crystal  space group  system  method  average volume per atom [Å³ per atom]  experimental value
RbSmO2  R-3m  +0.75% uniaxial strain along [0001]  DFT (PBEsol)  17.7  unstrained RbSmO2 (R-3m): volume 18.23 Å³/atom (diffraction)